## RhCo2 (P-3m1), +1% biaxial strain parallel to (0001)
DFT-PBEsol results
N(E) within ~0.2 eV of E_F: 1.094 states/eV per atom
spin polarization near the Fermi level: -6.17 %
maximum local spin moment: 1.711 μB
elastic strain energy: 3.940 meV atom⁻¹
mean biaxial stress (tension positive): 4.971 GPa

## AuFeOS (Cmme)
DFT-PBE results
net magnetization: 0.00 μB per atom

## germanium dioxide (Pccn), +4.5% biaxial strain parallel to (001)
rigid-ion Morse (force field) results
V/N: 17.4 Å^3/atom
experiment: unstrained GeO2 (P42/mnm): volume = 9.20 Å³/atom (diffraction)

## ordered W0.5Mo0.5O3 (P21/m), P21/m-type order, 33% pairs of dissimilar atoms
DFT (LDA) results
remark: doubtful: it includes the strain energy of another functional's geometry
ΔE_f: -2.29 eV atom⁻¹

## ordered Ba0.25Ca0.75O (C2/m), -1.5% biaxial strain parallel to (010)
rigid-ion Morse (force field) results
elastic strain energy: 3.624 meV atom⁻¹
mean biaxial stress (tension positive): -2.612 GPa

## ordered Sn0.1Ge0.2Si0.7 (R3m)
revPBE results
remark: doubtful: it includes the strain energy of another functional's geometry
ΔE_f: 0.09 eV atom⁻¹

## CeCo2GeSi (I4mm)
DFT-PBE results
ΔE_f: -0.67 eV atom⁻¹

## PbCaTi2O6 (P4/mmm), at 3 GPa
DFT-PBEsol results
unit-cell edge length a: 3.859 angstrom
cell length c: 7.727 angstrom
calculated density: 6.336 g cm⁻³
average nearest-neighbor distance: 2.077 angstrom
d_min(Ti–first shell): 1.893 angstrom
d_max from Ti to its first coordination shell: 1.970 angstrom

## Co2P (Fm-3m)
PET-OMat-S (machine-learned potential) results
ΔE_f: -0.59 eV atom⁻¹
experiment: Co2P (rhomb, Pnma): formation enthalpy = -187.4 kJ/mol, or -0.6474 eV/atom (298 K)

## NiCdO4 (Imma), 6 GPa
DFT-PBEsol results
unit-cell edge length a: 5.132 angstrom
b lattice parameter: 6.079 angstrom
cell length c: 9.655 angstrom
calculated density: 5.185 g cm⁻³
average nearest-neighbor distance: 1.735 angstrom
d_min(Ni–first shell): 1.829 angstrom

## LuGaAlN3 (Imm2)
MACE-MPA-0 (machine-learned potential) results
min. optical phonon freq. at Γ (imag. as negative): -193.1 cm^-1

## In5GaNAs5 (Cm)
DFT-PBEsol results
d_min(N–first shell): 1.982 angstrom
d_max from N to its first coordination shell: 1.982 angstrom

## CoNi2Si6 (Immm), -1.5% biaxial strain parallel to (001)
DFT-PBEsol results
N(E) within ~0.2 eV of E_F: 0.142 states/eV per atom
elastic strain energy: 6.266 meV atom⁻¹
mean biaxial stress (tension positive): -5.241 GPa

## Zn2Si (Fd-3m)
DFT-PBE results
remark: doubtful: it includes the strain energy of another functional's geometry
ΔE_f: 0.40 eV atom⁻¹

## hcp copper (P63/mmc), P-3m1 before relaxation
PET-MAD-S 1.6 (machine-learned potential) results
V/N: 11.5 Å^3/atom
experiment: Cu (Fm-3m): volume = 11.83 Å³/atom (diffraction)

## AlB3N3P (Pmm2)
PET-OMat-S+D3(BJ) (machine-learned potential) results
remark: without LO-TO splitting
highest phonon wavenumber at q = 0 (without LO–TO splitting): 1244 cm^-1

## lithium niobate (C2/m), +1% biaxial strain parallel to (001)
DFT-PBE results
calculated energy band gap: 3.59 eV
experiment: unstrained LiNbO3 (R3c): optical gap = 3.81 eV (optical absorption)

## fluorite-type PtSn2 (Fm-3m)
DFT-PBE results
V/N: 23.4 Å^3/atom
experiment: volume = 22.19 Å³/atom (diffraction)

## PbHfO3 (Amm2), +2.4% biaxial strain in the (100) plane
DFT-r2SCAN results
harmonic mean of the directional hole effective masses: 0.601 m₀
mean biaxial stress (tension positive): 5.783 GPa

## MnCoCuPb (F-43m)
MACE-MPA-0 (machine-learned potential) results
bulk modulus B: 122 GPa

## lanthanum arsenide (F-43m)
DFT-PBE results
V/N: 39.5 Å^3/atom
experiment: LaAs (Fm-3m): volume = 29.09 Å³/atom (diffraction)

## CoAuCuIn (F-43m), -2.4% biaxial strain parallel to (110)
DFT (LDA) results
remark: doubtful
mean biaxial stress (tension positive): -7.815 GPa

## Al3SbAs2 (P3m1)
DFT-PBE results
ΔE_f: -0.35 eV atom⁻¹

## Sr2NbTiO6 (I4/m)
optB88-vdW results
remark: doubtful: it includes the strain energy of another functional's geometry
ΔE_f: -3.31 eV atom⁻¹

## Ag4FCl3 (P4/mmm), +1% biaxial strain parallel to (110), zero out-of-plane strain
DFT-PBEsol results
harmonic mean of the directional hole effective masses: 0.677 m₀
elastic strain energy: 1.120 meV atom⁻¹
mean biaxial stress (tension positive): 1.157 GPa

## AgLiCu2Te2 (P-3m1)
DFT-PBE results
min. optical phonon freq. at Γ (imag. as negative): 39.26 cm^-1

## CaMnAsBr (Pmm2)
DFT-PBE results
remark: not the ground state
net magnetization: 1.22 μB per atom

## Mg3Al2N4 (C2/c), -0.75% biaxial strain in the (010) plane
HSE06@PBE results
calculated energy band gap: 4.10 eV

## Ag2CoVO4 (P2/c)
DFT-r2SCAN results
net magnetization: 0.50 μB per atom

## ordered Zr0.5Ti0.5Si (P21/m)
SCAN results
N(E) within ~0.2 eV of E_F: 0.281 states/eV per atom

## PbV3O8 (Cmmm)
DFT-PBEsol results
net magnetization: 0.18 μB per atom

## ordered Ga0.5Al0.5P (P3m1), -0.8% uniaxial deformation along [0001]
DFT-PBE results
remark: without LO-TO splitting
highest phonon wavenumber at q = 0 (without LO–TO splitting): 428 cm^-1